Cu₃GeS₄ (#121); r2SCAN meta-GGA; formation energy from the elements -0.4 eV atom⁻¹
SnHf₃O₇ (#14); r2SCAN meta-GGA; formation energy from the elements -3.3 eV atom⁻¹
Nb₄Sc₄Ba₇RbO₂₄ (#215); r2SCAN meta-GGA; formation energy from the elements -3.3 eV atom⁻¹
FeLiO₂ (#62); r²SCAN+U; formation energy from the elements -1.9 eV atom⁻¹; vs lab value: FeLiO2 (alloy, Fm-3m): formation enthalpy -750.7 kJ/mol (solution calorimetry)
ZnCdS₂ (#155); r²SCAN+rVV10; formation energy from the elements -0.7 eV atom⁻¹
Zn₃HgTe₄ (#121); r2SCAN meta-GGA; formation energy from the elements -0.5 eV atom⁻¹
Sr21Ti9O40 (P1); r2SCAN meta-GGA; formation energy from the elements -3.2 eV atom⁻¹
AlNiBO₄ (#62); r²SCAN+U; formation energy from the elements -2.6 eV atom⁻¹
Ir₂La₃O (#15); r2SCAN meta-GGA; formation energy from the elements -1.5 eV atom⁻¹
Zn₄GeTe₅ (#156); r²SCAN+rVV10; formation energy from the elements -0.4 eV atom⁻¹
Bi₂Pd (#205); r²SCAN+rVV10; formation energy from the elements -0.2 eV atom⁻¹
SiO₂ (#148); r2SCAN meta-GGA; formation energy from the elements -3.0 eV atom⁻¹; vs lab value: SiO2 (alpha, P3121): formation enthalpy -910.94 kJ/mol (298 K)
YNi2Cu3 (P6/mmm); r2SCAN meta-GGA; formation energy from the elements -0.2 eV atom⁻¹
Heusler SnHfCo₂ (#225); r2SCAN meta-GGA; formation energy from the elements -0.4 eV atom⁻¹
CuAgF₃ (#62); r2SCAN meta-GGA; formation energy from the elements -1.6 eV atom⁻¹
SrGeTe₂ (#166); r2SCAN meta-GGA; formation energy from the elements -0.9 eV atom⁻¹